| formula | space group | case | method | remark | result | experimental value |
|---|---|---|---|---|---|---|
| Al4 Ir1 Pt3 Sr2 | P4̄m2 | - | r2SCAN meta-GGA | - | incompressibility 111 GPa | - |
| Mn1 Ru1 | Pm3̄m | cell parameters taken from MnFe | HSE06 hybrid DFT | - | average DOS within approximately ±0.2 eV of the Fermi level 0.288 states/eV per atom; spin polarisation near the Fermi level 55.27 %; maximum local spin moment 3.364 Bohr magnetons | - |
| Al1 Fe2 Hf1 | Fm3̄m | uniaxial strain ε = -1% along [110] | HSE06 hybrid DFT | - | maximum local spin moment 0.736 Bohr magnetons | - |
| B13 O2 | R3̄m | - | DFT-LDA | doubtful: it includes the strain energy of another functional's geometry | formation energy -0.14 eV atom⁻¹ | - |
| Ba2 Bi1 O6 Ta1 | Pmm2 | uniaxial strain ε = -3% along [010] | DFT (PBEsol) | doubtful | harmonic mean of the directional hole effective masses 1.071 m_e | - |
| La1 Sb1 Sc1 | I4/mmm | - | PET-OMat-S (machine-learned potential) | - | formation energy -0.88 eV atom⁻¹ | - |
| Hg3 Mg1 Se4 | Pc | uniaxial strain ε = +2% along [001] | r2SCAN meta-GGA | doubtful: the gap is so narrow that the bands may be crossed or inverted | calculated energy band gap 0.07 eV | - |
| Fe1 Mn4 Pt3 | Pmmm | - | DFT (PBEsol) | - | calculated energy band gap 0.00 eV | - |
| Al1 Co1 | Pnma | - | EAM (force field) | doubtful: it relaxed to a cell whose proportions differ from the given one's by over 8% | volume 13.4 Å³/atom | - |
| Cd1 Cu2 Si1 Te4 | Aem2 | - | r2SCAN meta-GGA | doubtful | electron effective mass m* 0.38 m_e | - |
| Rh3 Ta1 | P6₃/mmc | - | r2SCAN meta-GGA | - | volume 14.4 Å³/atom | Rh3 Ta1 (Pm-3m): volume 14.38 Å³/atom (diffraction) |
| YFe2NiGa4 | R-3m | - | DFT (PBEsol) | without LO-TO splitting | ω_max(Γ) 263 1/cm | - |
| Ba2 Ir1 O4 | I4/mmm | - | MN15-L | - | calculated energy band gap 0.00 eV | Ba2 Ir1 O4 (I4/mmm): band gap 0.11 eV (film, 295 K, optical absorption edge) |
| Cd3AsCl2Br | Pm | - | B3LYP | - | calculated E_g (direct) 1.853 eV | - |
| Co1 Fe6 Ni5 | P2/m | - | r2SCAN meta-GGA | doubtful: it includes the strain energy of another functional's geometry | formation energy -0.07 eV atom⁻¹ | - |
| tetragonal CaTiO3 | I4/mcm | -2.25% uniaxial strain along [001] | DFT (PBEsol) | - | harmonic mean of the directional hole effective masses 1.959 m_e; energy relative to the unstrained structure 6.237 meV per atom; σ_uniaxial (tensile > 0) -8.002 GPa | - |
| Hf2NiAl3 | R-3m | - | MACE-MPA-0 (machine-learned potential) | - | incompressibility 129 GPa | - |
| Cs2 F4 O2 Te1 | I4/mmm | - | r2SCAN meta-GGA | - | electron effective mass m* 0.92 m_e | - |
| Mo1 O8 Ta2 | Cmm2 | +2.4% equibiaxial strain in (100), other strain components zero | r2SCAN meta-GGA | - | harmonic mean of the directional hole effective masses 2.512 m_e; energy relative to the unstrained structure 19.49 meV per atom; ⟨σ_∥⟩ (tension positive) 8.916 GPa | - |
| Au1 Ga1 S1 Te1 | Cc | - | HSE06 hybrid DFT | - | incompressibility 22 GPa | - |
| LiPO2 | P21/m | - | rev-vdW-DF2 | without LO-TO splitting | ω_max(Γ) 1023 1/cm | - |
| Fe1 Ge2 Sc2 Zn4 | I4/mmm | AFM, alternating (101) planes | r2SCAN meta-GGA | - | magnetic moment per atom 0.00 μB/atom | - |
| delafossite LaCuO₂ | - | biaxial ε_∥ = -1.5%, (112̄0) plane | HSE06 hybrid DFT | doubtful | harmonic mean of the directional hole effective masses 2.545 m_e | - |
| Hg1 Pb2 Sn1 Te4 | R3̄m | - | r2SCAN meta-GGA | - | unit-cell parameter a 4.530 angstrom; lattice constant c 43.97 angstrom; calculated density 7.930 g/cc; mean distance to the closest neighbouring atom 3.165 angstrom | - |
| Al1 Ge1 P1 | P3m1 | - | DFT (PBEsol) | - | electron effective mass m* 0.34 m_e | - |
| Se1 Te3 Ti1 | Ama2 | cell parameters taken from HfTe₃Se | DFT (PBEsol) | - | Debye temperature derived from elastic moduli 204.3 K | - |
| As3 Li4 Mn1 O12 V1 | P1 | - | SOGGA | - | Debye temperature derived from elastic moduli 436.2 K | - |
| Fe3 In1 | P6₃/mmc | - | SevenNet-0 (machine-learned potential) | - | volume 14.3 Å³/atom | - |
| InGaAs2 | P3m1 | - | HSE06 hybrid DFT | - | calculated energy band gap 0.41 eV | Ga0.5In0.5As (alloy, F-43m): band gap 0.72 eV (polycrystal, 300 K, direct, n = 5e16 to 2.5e18 cm-3, photoconductivity) |
| Rh3Ni3Cu | Cm | - | DFT (PBEsol) | - | formation energy 0.07 eV atom⁻¹ | - |
| Sr2Zn4Ga3Sn | P-4m2 | -1.2% biaxial strain in the (110) plane | optPBE-vdW | - | average DOS within approximately ±0.2 eV of the Fermi level 0.361 states/eV per atom | - |
| Ag1 Au1 Rh6 Zn4 | I4/mmm | - | DFT (PBEsol) | - | incompressibility 199 GPa | - |